First-principles data

LiCoF4 (space group P21/c), -1% uniaxial strain along [100]; RPBE (remark: not the ground state); highest spin moment of any atom 3.104 μ_B [experiment: LiCoF4 (P21/c): ordered moment = 3.62 μB (for Co, at 2 K, by neutron diffraction, on a powder)]
orthorhombic Al2Ga3N5 (space group #44); rSCAN (remark: doubtful); direction-averaged hole mass mh (harmonic mean) 0.535 m₀
tetragonal TiZrO4 (space group #119), -1% biaxial strain in the (001) plane; DFT (PBE); calculated band gap 2.4 eV [experiment: unstrained TiZrO4 (alloy, Pbcn): band gap = 3.65 eV (diffuse reflectance at room temperature)]
orthorhombic GeSi2C2 (space group #44); DFT (PBE); mean density of states in a window of roughly ±0.2 eV centred on EF 0.168 states/eV per atom
MnBi2S4, sheet; DFT (PBEsol); E_vac − E_VBM 5.5 eV
rhombohedral BiBa2SbO6, -0.8% biaxial strain in the (10-10) plane; DFT (PBEsol); c lattice constant 14.51 Å; crystallographic density Dx 7.546 g cm⁻³; ⟨dNN⟩ 2.172 Å; d_min(Bi–first shell) 2.304 Å; maximum first-shell Bi–neighbour separation r_max 2.312 Å; εzz (z normal to the (10-10) plane) 0.856 % [experiment: unstrained BiBa2SbO6 (R-3): a = 6.059, c = 14.781 Å (diffraction)]
4H-GeC; DFT (PBEsol); mean atomic volume 12 A^3/atom
monoclinic Cu5Li3O4 (space group #5); r2SCAN meta-GGA; mean atomic volume 12 A^3/atom
BiSbSeTe2, 2D sheet, +2% biaxial strain in its plane; DFT (PBE); lowest Γ-point phonon frequency excluding acoustic modes (imaginary reported as negative) 34.73 cm-1
Ca2ScNbO6 (space group P4/mmm); DFT (PBEsol) (remark: doubtful); direction-averaged hole mass mh (harmonic mean) 0.720 m₀
tetragonal Ga2FeTe4 (space group #111); DFT (PBE); length of lattice vector a 5.983 Å; c lattice constant 6.106 Å; crystallographic density Dx 5.361 g cm⁻³; ⟨dNN⟩ 2.633 Å; d_min(Te–first shell) 2.611 Å; maximum first-shell Te–neighbour separation r_max 2.686 Å
trigonal Zn2CdO3 (space group #156); DFT (PBEsol) (remark: doubtful: the gap is so narrow that the bands may be crossed or inverted); calculated smallest valence-to-conduction band gap at the same k-point 0.097 eV
tetragonal Al2BiLaO6 (space group #121); HSE06 hybrid DFT; calculated band gap 3.7 eV
In2Ga3AuSb6 (space group P3m1); DFT-LDA; mean density of states in a window of roughly ±0.4 eV centred on EF 0.274 states/eV per atom
rhombohedral PdNi (space group #166); PW91; mean density of states in a window of roughly ±0.2 eV centred on EF 1.622 states/eV per atom; Fermi velocity averaged over the Fermi surface 2.811 10⁵ m/s; DOS spin polarization near EF -80.05 %; highest spin moment of any atom 0.836 μ_B
WHfSe4, 2D sheet; DFT (PBE) (remark: doubtful); mean density of states in a window of roughly ±0.2 eV centred on EF 0.515 states/eV per atom
trigonal InCuCs2Cl6 (space group #164); PET-OMAD-S (machine-learned potential) (remark: without LO-TO splitting); highest phonon wavenumber at q = 0 (without LO–TO splitting) 270 cm-1
Hf3W3Ga2 (space group R32), +0.5% biaxial strain in the (0001) plane; PET-OMat-S (machine-learned potential); mean atomic volume 18 A^3/atom
tetragonal NbTiSr2O6 (space group #123); LAK; mean density of states in a window of roughly ±0.2 eV centred on EF 0.204 states/eV per atom
Ca2CuO2Br2, sheet; DFT-LDA (remark: without LO-TO splitting); highest phonon wavenumber at q = 0 (without LO–TO splitting) 677 cm-1
MgSeO4 (space group Cmcm), -1.5% biaxial strain in the (001) plane; PBEsol+D3(BJ); calculated smallest valence-to-conduction band gap at the same k-point 2.521 eV
rhombohedral AlZr5SiC3 (space group #160); SevenNet-l3i5 (machine-learned potential); formation energy -0.8 eV per atom
InGa2P3 (space group I-4m2); rev-vdW-DF2; direction-averaged hole mass mh (harmonic mean) 0.150 m₀
orthorhombic AlB3N2As2 (space group #25), at 6 GPa; rev-vdW-DF2; maximum first-shell B–neighbour separation r_max 1.717 Å; relative volume change -9.743 %
orthorhombic ZrHfGe2O8 (space group #47); DFT (PBE); lowest Γ-point phonon frequency excluding acoustic modes (imaginary reported as negative) 41.84 cm-1
tetragonal Ni2BaPAs (space group #99), +0.8% uniaxial strain along [110]; MACE-MPA-0 (machine-learned potential); energy difference ΔE with respect to the unstrained lattice 0.317 meV atom⁻¹; uniaxial stress σ (positive in tension) 0.654 GPa
cubic AlMn (space group #221), +1.5% shear strain between [110] and [001]; PET-OMat-S (machine-learned potential); energy difference ΔE with respect to the unstrained lattice 1.017 meV atom⁻¹; σ_shear 1.747 GPa
tetragonal TiHfBa2O6 (space group #123); DFT (PBEsol) (remark: doubtful: the cells may differ in a second way, such as a distortion that only some of them made, so their differences needn't come from the stated change); energy relative to the Pmm2 ordering 2.647 meV atom⁻¹
InGaAl2P4 (space group P3m1), P3m1 order with 30% unlike pairs; DFT (PBEsol); mean atomic volume 22 A^3/atom
8H-ZnS (space group #186), +2.4% biaxial strain in the (0001) plane; Stillinger-Weber (force field); energy difference ΔE with respect to the unstrained lattice 6.632 meV atom⁻¹; avg. in-plane stress (+ = tension) 2.324 GPa
rhombohedral CuCoSi4 (space group #166), +3% biaxial strain in the (0001) plane; DFT (PBEsol); mean atomic volume 14 A^3/atom
tetragonal Al4RhRu3 (space group #123), P4/mmm order with 50% unlike pairs; DFT (PBEsol); energy relative to the Im-3m ordering -3.956 meV atom⁻¹